Within GGA-PBEsol, Ba2BiNbO6 in P4/mmm (at p = 6 GPa) is found to have a volumetric change of -4.181 %.
AgInCuSn in Pm was studied in PET-OMAD-S (machine-learned potential), where its heat of formation equals 0.06 eV per atom.
ordered K0.5Na0.5Pt2Se1.5S1.5 in Cm ((001) in-plane biaxial strain of -0.8%) was studied in GGA-PBE, where its lattice parameter a equals 12.61 Å, its length of lattice vector b equals 7.264 Å, its unit cell dimension c equals 7.623 Å, its mass per unit volume equals 6.776 g/cm³, its average nearest-neighbor distance ⟨dNN⟩ equals 2.513 Å and its shortest bond length from Na to its first coordination sphere equals 3.047 Å.
willemite-II Si3N4 in I-43d (-1.2% uniaxial strain along [111]) was studied in GGA-PBE (remark: doubtful), where its orientationally averaged effective hole mass (harmonic average) equals 1.299 m_e.
TaWN2 in Cm was studied in r²SCAN, where its V/N equals 12.3 Å³/atom.
Ni in Fm-3m (ferromagnetically ordered) was studied in GGA-PBE, where its magnetic moment equals 0.66 μB per atom. In experiments on Ni (Fm-3m), the saturation moment per atom is 0.62 μB (0 K).
Hg3PbSeTe3 in P4/mmm was studied in PET-OMat-S (machine-learned potential), where its heat of formation equals -0.08 eV per atom.
Mg2Cd4ZnS7 in R-3m (+2% biaxial strain in the (0001) plane) was studied in GGA-PBE, where its V/N equals 19.8 Å³/atom.
Within PET-OMAD-S (machine-learned potential), HgZn in P-6m2 is found to have a V/N of 18.8 Å³/atom.
Within r²SCAN, TaVCN in P31m (+1.5% uniaxial strain along [11-20]) is found to have a unit cell dimension c of 5.503 Å, a mass per unit volume of 10.53 g/cm³, an average nearest-neighbor distance ⟨dNN⟩ of 2.141 Å, a shortest bond length from V to its first coordination sphere of 2.109 Å, a largest V–ligand distance in the first coordination shell of 2.162 Å and a mean ε_trans of -0.308 %.
TiZn in Pm-3m (cell parameters taken from MnZn) was studied in PET-OMat-S (machine-learned potential), where its modulus of rigidity (Hill average) equals 66.42 GPa, its polycrystalline Young's modulus (Hill) equals 179.1 GPa, its c11 equals 226.4 GPa, its c12 equals 182.2 GPa, its c44 equals 133.0 GPa and its ν_VRH equals 0.348.
Within GGA-PBEsol, O2Si in Cc (ε_[100] = -4.5%, uniaxial) is found to have a lattice parameter a of 4.856 Å, a unit cell dimension c of 8.454 Å, a mass per unit volume of 2.201 g/cm³, an average nearest-neighbor distance ⟨dNN⟩ of 1.617 Å, a shortest bond length from Si to its first coordination sphere of 1.614 Å and a largest Si–ligand distance in the first coordination shell of 1.624 Å. In the lab, O2Si (Cc) shows a = 18.54, b = 4.99, c = 23.83 Å (X-ray diffraction, on the paper's own axes). In the lab, unstrained O2Si (tridymite, Cc) shows a density of 2.3 g/cm³.
AsCd2Cl in P3m1 ((0001) in-plane biaxial strain of -3.6%) was studied in PBE0, where its theoretical band gap Eg equals 0.00 eV.
AlC4SiTi6 in P-6m2 (under biaxial strain of +3% in the (0001) plane, other dimensions fixed) was studied in MACE-MPA-0 (machine-learned potential), where its strain-induced change in total energy equals 30.17 meV atom⁻¹ and its average in-plane normal stress (+ tensile, − compressive) equals 12.00 GPa.
Within LDA (VWN), Co2FePt in Pmm2 is found to have a density of states within about 0.2 eV of the Fermi energy of 0.978 states/eV per atom, a spin polarisation in the vicinity of the Fermi level of -45.37 % and a largest on-site spin moment of 2.669 Bohr magnetons.
Within MACE-MPA-0 (machine-learned potential), Cr2NiSe4 in Fd-3m (ε_[001] = -1.5%, uniaxial) is found to have a strain-induced change in total energy of 0.952 meV atom⁻¹ and a uniaxial stress (tension positive) of -1.022 GPa.
Si6Sn5 in C2/c (at p = 8 GPa) was studied in LDA (VWN), where its density of states within about 0.4 eV of the Fermi energy equals 0.437 states/eV per atom.
ordered CdTe0.5Se0.5 in P-4m2 ((001) in-plane biaxial strain of -4.5%) was studied in CHGNet 0.3.0 (machine-learned potential), where its lowest q = 0 optical phonon frequency ν_opt (minus sign if imaginary) equals 26.75 1/cm.
Within GGA-PBE, O10SbTa3 in Pmm2 is found to have a heat of formation of -2.35 eV per atom.
HgI4Na2 in I-4 ((001) in-plane biaxial strain of -2%) was studied in GGA-PBEsol, where its me* equals 0.41 m_e.
Within GGA-PBE, LiF in Fm-3m (-0.5% uniaxial strain along [001]) is found to have a lowest q = 0 optical phonon frequency ν_opt (minus sign if imaginary) of 273.9 1/cm, a one-third of the trace of the high-frequency dielectric tensor of 2.051, a static refractive index n(0) averaged over directions of 1.432 and a linear birefringence (e-ray index minus o-ray index) of -0.001. Experiment gives unstrained LiF (Fm-3m) a refractive index of 1.392 (at 632.8 nm). Experiment gives unstrained LiF (rocksalt, Fm-3m) an electronic permittivity of 1.92 (long-wavelength electronic).
Ge2O6SbV in Amm2 was studied in HSE, where its theoretical band gap Eg equals 2.52 eV.
ordered Ta0.25Nb0.75 in Fm-3m was studied in WC, where its bulk elastic modulus equals 193 GPa.
Within r²SCAN, WTa in Cmmm is found to have a V/N of 16.7 Å³/atom.